Computed values

As measured, Fe3GaTe2 (P63/mmc) has an ordered moment of 1.76 μB (for Fe, 2 K, saturation magnetisation) and a saturation moment per atom of 0.8039 μB (hexagonal layered, 2 K, SQUID magnetometry). Within r2SCAN, Fe3GaTe2 [P63/mmc] (remark: the magnetic order is undecided) is found to have a largest atomic moment of 2.84 μB, a magnetisation of 0.69 T, a size of the spin polarisation at Fermi level of 13 % and a lead of parallel spins over the best other order of 0.0 meV per magnetic atom.
Hg2In8SnSe3S13 [R3m] was studied in r2SCAN+rVV10, where its energy of formation equals -0.66 eV per atom.
CsCo<sub>3</sub>S<sub>4</sub> [P6/mmm] was studied in a learned potential, on a structure that the potential relaxed and DFT didn't, where its volume by a learned potential, on a structure that it relaxed and DFT didn't equals 22.39 Å³ per atom, its formation energy by a learned potential, on a structure that it relaxed and DFT didn't equals -0.646 eV per atom and its energy above rivals by a learned potential, on a structure that it relaxed and DFT didn't equals 63 meV per atom.
Within r2SCAN, with faces that a learned potential relaxed and DFT didn't, Ti<sub>12</sub>SiN<sub>16</sub> [I-43m] (face: (1 0 0)) is found to have a formation energy of a 5 nm particle, from slabs that a learned potential relaxed and DFT didn't of -1.564 eV per atom.
the La<sub>2</sub>Lu<sub>3</sub>YMoSb<sub>2</sub>(031) surface [Amm2] was studied in r2SCAN, where its surface energy equals 0.92 J/m².
Within r2SCAN+rVV10, NaZnHTe [P2<sub>1</sub>/m] is found to have a density of 3.99 g/cm³, an energy above competing phases of 72 meV/atom and a cohesive energy of 2.39 eV/atom.
Within r2SCAN+rVV10, BiSc<sub>3</sub>Ge<sub>6</sub>Se<sub>12</sub> [C2/m] is found to have a volume of 24.4 Å³ per atom.
Within r2SCAN, ZrAlSi [Cmcm] is found to have a density of 4.56 g/cm³, a cohesive energy of 5.07 eV/atom and a states at Fermi level of 0.464 per eV per atom.
Sr<sub>2</sub>YPaO<sub>6</sub> [P2<sub>1</sub>/c] was studied in HSE06, where its calculated least direct gap equals 5.58 eV.
gold(III) phosphate [P4/n] was studied in HSE06, where its calculated least direct gap equals 3.54 eV.
Within an estimate of Ce³⁺'s light (r2SCAN+U ΔSCF and a learned potential's force constants, scaled to measurement), tristrontium silicate [P4/ncc] is found to have an estimated energy of Ce³⁺'s 5d-4f emission of 2.57 eV.
Ga<sub>4</sub>V<sub>7</sub>O<sub>16</sub> [R-3m] was studied in r2SCAN, where its energy of formation equals -2.39 eV per atom.
the Na<sub>3</sub>AgMo<sub>2</sub>O<sub>8</sub>(01-12) surface [R-3m] was studied in r2SCAN, where its surface energy equals 0.51 J/m².
ordered Hf<sub>0.25</sub>Zr<sub>0.75</sub>C [Pm-3m] was studied in r2SCAN, where its bulk modulus equals 234 GPa.
Within r2SCANh, HgBe<sub>3</sub>Te<sub>4</sub> [P-43m] is found to have a net moment of 0.00 μB per atom.
Bi3SCl7 [P3m1] was studied in HSE06, where its calculated least direct gap equals 3.62 eV.